NaCuO (I4/mmm): calculated and measured properties

Volume: experiment: 15.27 Å³/atom (diffraction) | calculated: hybrid DFT (HSE06) 15.29 Å³/atom; RPBE 16.64 Å³/atom; PBE+D3(BJ) 14.86 Å³/atom; MACE-MPA-0 (machine-learned potential) 15.76 Å³/atom; DFT (r2SCAN) 14.88 Å³/atom; CHGNet 0.3.0+D3(BJ) (machine-learned potential) 14.68 Å³/atom; r2SCAN+U+rVV10 14.69 Å³/atom; SevenNet-0 (machine-learned potential) 15.52 Å³/atom; DFT (PBEsol) 14.96 Å³/atom; r2SCAN+U 14.92 Å³/atom; PBEsol+U 14.95 Å³/atom; SevenNet-l3i5 (machine-learned potential) 15.5 Å³/atom; DFT (PBE) 15.65 Å³/atom; DFT (LDA) 14.15 Å³/atom
Lattice constant a: experiment: 8.87 Å (diffraction); 8.861 Å (diffraction) | calculated: DFT (PBE) 8.903 Å; DFT (r2SCAN) 8.749 Å; DFT (PBEsol) 8.749 Å
Lattice constant c: experiment: 4.666 Å (diffraction); 4.67 Å (diffraction) | calculated: DFT (PBEsol) 4.69 Å; DFT (PBE) 4.746 Å; DFT (r2SCAN) 4.651 Å